{"compound": "trigonal HfTe2", "space_group": "P-3m1", "method": "DFT-LDA", "N(E) within ~0.2 eV of EF [states/eV per atom]": 0.303, "avg. Fermi velocity vF [10⁵ m/s]": 5.162}
{"compound": "C14 Laves phase NbFe2", "space_group": "P63/mmc", "system": "-4.5% biaxial strain in the (0001) plane", "method": "MEAM (force field)", "E(ε) − E(0) [meV atom⁻¹]": 52.13, "average of the two in-plane principal stresses (tension taken as positive) [GPa]": -14.78}
{"compound": "rutile-type ZrO2", "space_group": "P42/mnm", "system": "+2.4% biaxial strain in the (100) plane, other dimensions held", "method": "DFT (PBE)", "mean nearest-neighbour distance [Å]": 2.151, "shortest center-to-vertex distance in the O coordination polyhedron [Å]": 2.151, "first-shell O bond distance (max.) [Å]": 2.156}
{"compound": "Ba6In5N", "space_group": "R-3c", "method": "PET-OMat-S (machine-learned potential)", "cell volume per atom [Å³/atom]": 37.2, "expt.": "volume = 35.98 Å³/atom (293 K, diffraction)"}
{"compound": "bcc Ag", "method": "DFT-LDA", "cell volume per atom [Å³/atom]": 16.3, "expt.": "Ag (Fm-3m): volume = 17.05 Å³/atom (293 K, diffraction)"}
{"compound": "orthorhombic RbKAl2H8", "space_group": "Cmmm", "method": "DFT (PBEsol)", "cell volume per atom [Å³/atom]": 11.8}
{"compound": "Sn3SiSe8", "space_group": "C2/m", "method": "PET-MAD-S 1.6 (machine-learned potential)", "bulk modulus [GPa]": 46}
{"compound": "cubic perovskite BaTiO3", "method": "DFT-LDA", "computed Eg [eV]": 1.67, "expt.": "band gap = 3.41 eV (thermal gap from high-temperature equilibrium conductivity (above 600 C), conductivity minimum vs PO2)"}
{"compound": "orthorhombic InFeNP", "space_group": "Pmm2", "system": "-1.5% biaxial strain in the (001) plane", "method": "rev-vdW-DF2", "N(E) within ~0.2 eV of EF [states/eV per atom]": 0.461}
{"compound": "tetragonal KLaZr2O6", "space_group": "P4/mmm", "method": "SCAN", "remark": "doubtful: it includes the strain energy of another functional's geometry", "heat of formation [eV/atom]": -3.58}
{"compound": "LiNbO3-type MnSnO3", "system": "+2% biaxial strain in the (0001) plane", "method": "rigid-ion Morse (force field)", "E(ε) − E(0) [meV atom⁻¹]": 8.238, "average of the two in-plane principal stresses (tension taken as positive) [GPa]": 5.512}
{"compound": "cuprite Cu2O", "method": "HSE03", "computed lowest direct bandgap [eV]": 1.938, "expt.": "band gap = 2.0 eV (0 K)"}